Q: What does r2SCAN+rVV10 give for La4O4Te3I4 (P2) (remark: without LO-TO splitting)?
A: The ω_max(Γ) is 519 cm^-1.

As measured, HgS (P3121) has a highest zone-centre phonon of 342 cm⁻¹ (Raman and infrared spectroscopy).
Task: estimate the r2SCAN+rVV10 result for HgS (Pnma) (remark: without LO-TO splitting).
Answer: ω_max(Γ) 341 cm^-1